zinc-blende ZnTe; DFT-r2SCAN; isotropic shear modulus μ (Hill approximation): 25.23 GPa; E_Hill: 64.74 GPa; stiffness matrix element C11: 71.60 GPa; stiffness matrix element C12: 38.84 GPa; stiffness matrix element C44: 33.70 GPa; vs expt.: shear modulus = 23.5 GPa, Young's modulus = 61.1 GPa, C11 = 71.34 GPa (cubic, single crystal, 298 K), C12 = 40.9 GPa (cubic), C44 = 31.2 GPa (cubic)
Ti2VC2N (space group #107); DFT-PBEsol; density of states N(E) averaged over approximately E_F ± 0.2 eV: 0.425 states/eV per atom
W4S7Te (space group P3m1), +3% uniaxial strain along [11-20], other dimensions held; GFN1-xTB (tight binding); electron effective mass: 0.62 m0
GaSb11 (space group #8); DFT-PBEsol; ρ: 6.822 g/cc; average distance from each atom to its closest neighbor: 2.873 Å; unit cell dimension a: 18.34 Å; unit cell dimension b: 6.025 Å; lattice constant c: 6.213 Å; conventional-cell β: 92.68 degrees
Cs3BrI2 (space group #139), under biaxial strain of -1.5% in the (001) plane; DFT-r2SCAN; average volume per atom: 54.5 Å³/atom
Pt2CuAl (space group #123), uniaxial strain ε = +2.4% along [001]; DFT (LDA); computed band gap E_g: 0.00 eV
β-InSe; r2SCAN+D4; computed band gap E_g: 0.88 eV; vs expt.: band gap = 1.28 eV
ScZnInO4 (space group R3m); DFT (LDA) (remark: without LO-TO splitting); highest-frequency Γ mode without LO–TO splitting: 643 cm⁻¹
GeSe, sheet, +3% biaxial strain in its plane; DFT-PBEsol; lowest ω_opt(Γ) (< 0 if imaginary): 70.03 cm⁻¹
ZrTaCSi (space group #160), lattice fixed to that of TiTaCSi; DFT-r2SCAN; density of states N(E) averaged over approximately E_F ± 0.2 eV: 0.498 states/eV per atom; average v_F: 5.257 10⁵ m/s
MgZnSSe (space group #156), +3% (0001) biaxial strain, out-of-plane dimension fixed; PET-OMAD-S (machine-learned potential); E(ε) − E(0): 15.31 meV atom⁻¹; average in-plane stress (tensile positive): 3.401 GPa
CrSi (space group #198), +3% (001) biaxial strain, out-of-plane dimension fixed; DFT-PBEsol; density of states N(E) averaged over approximately E_F ± 0.2 eV: 1.151 states/eV per atom; E(ε) − E(0): 31.81 meV atom⁻¹; average in-plane stress (tensile positive): 13.71 GPa
wurtzite MgO; PET-OMat-S (machine-learned potential); isotropic shear modulus μ (Hill approximation): 46.66 GPa; E_Hill: 122.8 GPa; stiffness matrix element C11: 184.4 GPa; stiffness matrix element C12: 89.66 GPa; stiffness matrix element C13: 85.86 GPa; stiffness matrix element C33: 126.5 GPa; vs expt.: MgO (NaCl type, Fm-3m): Young's modulus = 310 GPa (polycrystal); MgO (periclase, Fm-3m): shear modulus = 131 GPa (298 K, isotropic aggregate (VRH))
BaSrPt2As2 (space group #164), uniaxial strain ε = -1% along [11-20]; DFT-PBEsol; average volume per atom: 24.3 Å³/atom
WSnS4 (space group P3m1); rVV10; average volume per atom: 21.2 Å³/atom
Ti2RuIrO8 (space group Cmm2), -1% uniaxial strain along [010]; DFT (LDA); density of states N(E) averaged over approximately E_F ± 0.4 eV: 0.457 states/eV per atom; largest local magnetic moment (spin contribution): 0.002 μB
defect chalcopyrite CdGa2Se4, +1.5% (110) biaxial strain, out-of-plane dimension fixed; DFT-PBE; computed band gap E_g: 1.24 eV; vs expt.: unstrained CdGa2Se4 (I-4): band gap = 2.43 eV (single crystal, photoelectric measurements)
wurtzite BN; DFT (LDA); computed band gap E_g: 4.96 eV; vs expt.: BN (phase not stated): band gap = 6.4 eV (300 K, indirect)
Zr6NiTe2 (space group #189), under biaxial strain of -2.4% in the (10-10) plane; SevenNet-l3i5 (machine-learned potential); average volume per atom: 20.9 Å³/atom
CoPdCuIn (space group #216); DFT-PBE; magnetization M: 0.25 μB/atom
BaCuCoF7 (space group C2); DFT-r2SCAN; largest local magnetic moment (spin contribution): 3.200 μB
InGaO3 (space group #161); GW (G₀W₀@PBEsol); computed band gap E_g: 3.13 eV; vs expt.: InGaO3 (β-Ga2O3 type, C2/m): band gap = 3.3 eV (approximate)
Sc3Tl (space group #221); SevenNet-l3i5 (machine-learned potential); lowest ω_opt(Γ) (< 0 if imaginary): 90.42 cm⁻¹
HfSi4C5 (space group #82); MACE-MPA-0 (machine-learned potential); compression modulus: 189 GPa
PbGeO2 (space group #8); mBJ; electron effective mass: 0.54 m0
ordered Mg0.75Zn0.25O (space group #156), under biaxial strain of +3% in the (11-20) plane; PBE0; computed direct gap E_g,dir: 4.387 eV
ordered Sc0.5In0.5N (space group #166), uniaxial strain ε = -1.5% along [0001]; DFT-PBEsol; unit cell dimension a: 3.259 Å; lattice constant c: 15.32 Å; ρ: 6.640 g/cc; average distance from each atom to its closest neighbor: 2.255 Å; shortest Sc–neighbor distance in the first coordination shell: 2.236 Å; first-shell Sc bond distance (max.): 2.236 Å
Mg2Fe2SiO7 (space group #113); PBE+U; magnetization M: 0.00 μB/atom
Li2ZrWO6 (space group #146), under biaxial strain of -3% in the (0001) plane; DFT-PBE (remark: doubtful); electron effective mass: 1.72 m0
Ni2AuSn (space group #131); DFT-PBE; density of states N(E) averaged over approximately E_F ± 0.4 eV: 0.609 states/eV per atom; isotropic shear modulus μ (Hill approximation): 28.51 GPa; E_Hill: 80.19 GPa; relative energy E_rel (reference: Fm-3m ordering): 58.53 meV atom⁻¹
PdWS4 (space group #74); PET-OMat-S (machine-learned potential) (remark: without LO-TO splitting); highest-frequency Γ mode without LO–TO splitting: 355 cm⁻¹
Pb3SSe2 (space group P-3m1); DFT (LDA) (remark: without LO-TO splitting); highest-frequency Γ mode without LO–TO splitting: 206 cm⁻¹